Within DFT-r2SCAN, ordered Cd0.75Hg0.25Se [Pmm2] is found to have a transverse speed of sound in a polycrystal of 1.562 km/s and an elastic Debye temperature of 170.4 K.

Bi2 Co1 O6 [P-31m] was studied in DFT-r2SCAN, where its transverse speed of sound in a polycrystal equals 2.291 km/s and its elastic Debye temperature equals 329.6 K.

Within PET-MAD-S 1.6 (machine-learned potential), AgAlGeS4 [P1] is found to have a transverse speed of sound in a polycrystal of 2.077 km/s and an elastic Debye temperature of 243.7 K.

Within DFT-PBEsol, NiAs-type zirconium monotelluride is found to have a transverse speed of sound in a polycrystal of 2.902 km/s and an elastic Debye temperature of 336.1 K.

V2FePt9 [P4/mmm] was studied in DFT-PBEsol, where its transverse speed of sound in a polycrystal equals 2.509 km/s and its elastic Debye temperature equals 343.1 K.

Cr3 Cu2 S8 Ta1 [R-3m] was studied in DFT-r2SCAN (remark: not the ground state), where its transverse speed of sound in a polycrystal equals 3.029 km/s and its elastic Debye temperature equals 387.5 K.

Hg1 Na1 Se1 [C2/m] was studied in DFT-PBEsol, where its transverse speed of sound in a polycrystal equals 0.836 km/s and its elastic Debye temperature equals 92.89 K.

dicobalt phosphide (Co2P) [Fm-3m] was studied in DFT-PBEsol, where its transverse speed of sound in a polycrystal equals 4.021 km/s and its elastic Debye temperature equals 600.1 K.

Experiment gives WC (P-6m2) a transverse speed of sound of 4.4 km/s (ceramic, 98.5% dense, sound velocity measurement) and a Debye temperature of 621 K (calorimetric, per gram-atom of alloy, low-temperature heat capacity). Within DFT-r2SCAN, tungsten carbide (WC) [P63/mmc] is found to have a transverse speed of sound in a polycrystal of 4.047 km/s and an elastic Debye temperature of 609.2 K.

Cd3 Se2 Te2 Zn1 [Cm] (P1 chemical order, 50% hetero-pairs) was studied in PET-OMAD-S (machine-learned potential), where its transverse speed of sound in a polycrystal equals 1.680 km/s and its elastic Debye temperature equals 182.0 K.

Rh1 Ta1 [P21/m] was studied in DFT-HSE06, where its transverse speed of sound in a polycrystal equals 2.393 km/s and its elastic Debye temperature equals 319.6 K.

Al2 Co1 Fe1 Mn2 Rh2 [P-4m2] was studied in DFT-PBEsol, where its transverse speed of sound in a polycrystal equals 3.441 km/s and its elastic Debye temperature equals 496.3 K.